First-principles data

DFT-HSE06 gives orthorhombic NbMoO4 (Cmmm) a mean atomic volume of 11.7 Å3/atom.
rev-vdW-DF2 gives PF5 (P63/mmc) a mean atomic volume of 13.7 Å3/atom.
Experiment gives TiNiSb (F-43m) a volume of 16.92 Å³/atom (diffraction). DFT-r2SCAN predicts that cubic TiNiSb (F-43m) has a mean atomic volume of 17.3 Å3/atom.
In experiments on PtTe (R-3m), the volume is 22.65 Å³/atom (diffraction). r²SCAN+D4 gives rhombohedral PtTe (R-3m) a mean atomic volume of 23.0 Å3/atom.
Experimentally, Sr2CaMoO6 (P21/c) has a volume of 13.79 Å³/atom (diffraction). DFT-r2SCAN predicts that monoclinic Sr2CaMoO6 (P21/c) has a mean atomic volume of 13.8 Å3/atom.
In the lab, Y5Mo2O12 (C2/m) shows a volume of 13.10 Å³/atom (diffraction). r²SCAN+U gives monoclinic Y5Mo2O12 (C2) a mean atomic volume of 13.2 Å3/atom.
DFT-r2SCAN predicts that orthorhombic Ba3Al2Ge2 (Immm) has a mean atomic volume of 32.1 Å3/atom.
DFT-r2SCAN predicts that Nb2Cr2C3 (C2/m) has a mean atomic volume of 11.1 Å3/atom.